Calculated properties

ZrVCu₆ (Pmm2, #25) | MACE-MPA-0 (machine-learned potential) | Hill-averaged shear modulus GH 44.82 GPa | Hill-averaged Young's modulus 120.8 GPa
ordered GaTe₀.₂₅Se₀.₇₅ (P3m1, #156) | PET-OMat-S+D3(BJ) (machine-learned potential) | atomic volume 26 A^3/atom
GeSc2S2Te2, sheet, +2% biaxial strain in its plane | LDA (remark: doubtful) | electron work function 5.5 eV
ScAlBN3 (P3m1) | PBE | atomic volume 10 A^3/atom
AuCu₃Sn₄ (P2/m, #10), uniaxially strained by +1.5% along [100] | PBEsol | E(ε) − E(0) 1.564 meV atom⁻¹ | σ (uniaxial, tension positive) 1.880 GPa
YLaSi₂O₇ (C2, #5) | HSEsol | calculated Eg (direct) 6.400 eV
Ca2AgPb (Amm2) | PET-MAD-S 1.6 (machine-learned potential) (remark: without LO-TO splitting) | highest Γ-point phonon frequency 179 1/cm
GeSi₂C₃ (P6₃mc, #186), biaxially strained by -0.8% in the (11-20) plane | GLLB-SC | CBM effective mass 0.46 m₀
niobium phosphide (NbP) (P-6m2, #187), (10-10)-plane biaxial strain: -2.25%, cell clamped out of plane | PBEsol (remark: without LO-TO splitting) | highest Γ-point phonon frequency 400 1/cm; vs lab value: unstrained NbP (I41md): highest zone-centre phonon = 391 cm⁻¹ (single crystal, Raman at room temperature)
CsKClI (R3m) | PET-MAD-S 1.6 (machine-learned potential) | Hill-averaged shear modulus GH 6.82 GPa | Hill-averaged Young's modulus 17.49 GPa | c11 20.74 GPa | c12 7.52 GPa | c13 10.93 GPa | c33 21.38 GPa
VCo₂Si (Fm-3m, #225) | vdW-DF-cx | net magnetization 0.6 μB/atom
SnCd3S4 (P4/mmm) | rev-vdW-DF2 | ΔHf -0.6 eV per atom
ordered InGa₀.₅Al₀.₅O₃ (R3, #146), biaxially strained by -0.8% in the (0001) plane | PBE (remark: doubtful) | hole eff. mass (directional harmonic avg.) 2.005 m₀
ordered GaSb₀.₇₅P₀.₂₅ (P-43m, #215) | revTPSS (remark: doubtful) | density of electronic states g(E) within roughly 0.2 eV on either side of the Fermi level 0.029 states/eV per atom
NiCuIn (P3m1, #156) | PBEsol | ΔHf 0.2 eV per atom
Ni4SiGeO8 (F-43m), -4.5% biaxial strain in the (001) plane, other dimensions held | PBE | hole eff. mass (directional harmonic avg.) 1.547 m₀ | largest on-site spin moment 1.549 μ_B | E(ε) − E(0) 63.90 meV atom⁻¹ | average of the two in-plane principal stresses (tension taken as positive) -24.84 GPa